Task: estimate the r²SCAN result for La7Se8 in Fm-3m.
Answer: volume 30.2 Å³/atom

Q: What does r²SCAN give for Mn3Ca2Sb2O12 in R3?
A: The volume is 12.0 Å³/atom.

Q: What does PBE give for Mn2WSi in Fm-3m?
A: The volume is 12.1 Å³/atom.

Task: estimate the r²SCAN result for Mn2RuO4 in P41.
Answer: volume 11.1 Å³/atom

Q: What does HSEsol give for Ag4BaTe3 in P4/mmm?
A: The volume is 26.7 Å³/atom.

Q: What does r²SCAN give for fcc Pa?
A: The volume is 25.1 Å³/atom.
As measured, Pa (I4/mmm) has a volume of 24.94 Å³/atom (diffraction).

Task: estimate the PBE result for Rb2VMoF6 in Fm-3m.
Answer: volume 15.8 Å³/atom

Q: What does r²SCAN give for Mn2NiLaO6 in Immm?
A: The volume is 10.6 Å³/atom.

Task: estimate the r²SCAN result for PtKCsP2 in Pmma.
Answer: volume 31.3 Å³/atom

Task: estimate the r²SCAN result for Ga2Co2Se2S3 in P-3m1.
Answer: volume 20.5 Å³/atom

Q: What does r²SCAN give for Cs3AsO4 in I-43m?
A: The volume is 24.6 Å³/atom.
Experimentally, Cs3AsO4 (Pnma) has a volume of 23.30 Å³/atom (diffraction).

Q: What does HSEsol give for Li2BaAs2 in I4/mmm?
A: The volume is 21.3 Å³/atom.

Task: estimate the PBE result for CaMgNi6C2 in P4/mmm.
Answer: volume 11.7 Å³/atom

Task: estimate the r²SCAN result for Sn4AuPd2Co in P2/m.
Answer: volume 19.8 Å³/atom

Q: What does r2SCAN+rVV10 give for CuPt2AuS3 in Imma?
A: The volume is 20.3 Å³/atom.

Q: What does r²SCAN give for Fe3Cu3Sr2O8 in P-3?
A: The volume is 16.3 Å³/atom.